DFT-PBE predicts that tetragonal Sr$_{2}$Si (strontium silicide) in P4/nmm has a V/N of 35.0 A^3/atom. Experiment gives Sr2Si (Pnma) a volume of 33.35 Å³/atom (diffraction).
DFT-r2SCAN gives monoclinic K$_{2}$P$_{4}$O$_{11}$ in C2 a V/N of 15.2 A^3/atom.
DFT-r2SCAN gives Ca9Ag4Si5 in P4/mmm a V/N of 27.8 A^3/atom.
r²SCAN+D4 gives triclinic AlSb$_{2}$Te$_{2}$Br$_{5}$ in P$\bar{1}$ a V/N of 36.3 A^3/atom.
r²SCAN+U predicts that monoclinic V$_{5}$F$_{12}$ (vanadium fluoride) in P2 has a V/N of 12.2 A^3/atom.
DFT-r2SCAN predicts that Rb3Au2Cl in P-3m1 has a V/N of 33.3 A^3/atom.
DFT-r2SCAN gives rhombohedral Cu$_{3}$ZnO$_{4}$(AsO$_{4}$) in R3m a V/N of 10.4 A^3/atom.
r²SCAN+U predicts that cubic RbMnCl$_{3}$ (rubidium manganese chloride) in Pm$\bar{3}$m has a V/N of 26.1 A^3/atom.
r²SCAN+rVV10 predicts that trigonal HgReCl$_{6}$ (mercury rhenium chloride) in P$\bar{3}$1c has a V/N of 25.9 A^3/atom.
DFT-r2SCAN predicts that monoclinic LaPdGe (lanthanum palladium germanide) in C2/m has a V/N of 23.1 A^3/atom.
DFT-r2SCAN gives TiIrO4 in Pmmm a V/N of 10.6 A^3/atom.
r²SCAN+rVV10 gives cubic CoF$_{3}$ (cobalt fluoride) in Fd$\bar{3}$m a V/N of 15.8 A^3/atom. In the lab, CoF3 (R-3c) shows a volume of 12.09 Å³/atom (diffraction).
DFT-r2SCAN gives LuBiO2Cl2 in P4mm a V/N of 17.4 A^3/atom.
DFT-r2SCAN predicts that Co2RhPt2 in I4mm has a V/N of 13.5 A^3/atom.
r²SCAN+rVV10 predicts that hexagonal Cs-Pd compound Cs$_{2}$Pd in P6$_{3}$/mmc has a V/N of 38.7 A^3/atom.
DFT-r2SCAN predicts that Ni2O2F in C2/m has a V/N of 10.4 A^3/atom.
DFT-r2SCAN predicts that monoclinic ZrIrH$_{6}$Te in C2/m has a V/N of 13.8 A^3/atom.
vdW-DF-cx gives RhTeI in P63mc a V/N of 26.8 A^3/atom.
DFT-r2SCAN predicts that triclinic Hg$_{6}$Si$_{3}$Se$_{11}$ in P1 has a V/N of 27.9 A^3/atom.
DFT-r2SCAN predicts that orthorhombic CsLaMgTe2S in Cmcm has a V/N of 36.8 A^3/atom.
DFT-HSE06 gives LiCuThSe3 in Cmcm a V/N of 26.4 A^3/atom.
r²SCAN+D4 predicts that triclinic AsClF6 in P1 has a V/N of 16.1 A^3/atom.
DFT-r2SCAN gives trigonal Hg$_{2}$MnPt$_{3}$Se$_{6}$ (mercury manganese platinum selenide) in P$\bar{3}$m1 a V/N of 21.4 A^3/atom.
DFT-PBE predicts that orthorhombic Ca(HF$_{2}$)$_{2}$ in Fddd has a V/N of 11.1 A^3/atom.
DFT-r2SCAN gives Y2Ru3Si in P63/mmc a V/N of 17.4 A^3/atom.
r²SCAN+U predicts that monoclinic MgFe$_{3}$O$_{2}$(PO$_{4}$)$_{2}$ in P2$_{1}$/m has a V/N of 11.1 A^3/atom.
r²SCAN+rVV10 predicts that orthorhombic LiTaSe$_{3}$ (lithium tantalum selenide) in Pnma (spin polarisation off) has a V/N of 24.5 A^3/atom.
DFT-r2SCAN gives anti-Th3P4-type La$_{4}$Sb$_{3}$ a V/N of 32.8 A^3/atom. In the lab, it shows a volume of 31.89 Å³/atom (diffraction).
r²SCAN+rVV10 gives cubic K$_{2}$CuRhBr$_{6}$ (potassium copper rhodium bromide) in Fm$\bar{3}$m a V/N of 26.4 A^3/atom.
DFT-r2SCAN predicts that orthorhombic Y-Re-Ru compound Y$_{2}$Re$_{3}$Ru in Cmcm has a V/N of 18.4 A^3/atom.
DFT-PBE gives orthorhombic Rb$_{2}$CoO$_{3}$ (rubidium cobalt oxide) in Cmcm a V/N of 20.6 A^3/atom.
DFT-r2SCAN predicts that Zr2FeNi3 in R-3m has a V/N of 14.2 A^3/atom.